* AlKSe2O8 (C2/m, #12): r2SCAN lowest optical phonon at the zone centre (negative if imaginary) 66.12 cm⁻¹, mean electronic relative permittivity 2.598, long-wavelength refractive index (mean over directions) 1.612
* Sn2Ru (I4/mcm, #140): r2SCAN+D3(BJ) volume 19.3 Å³ per atom; vs experiment: volume = 19.37 Å³/atom (diffraction)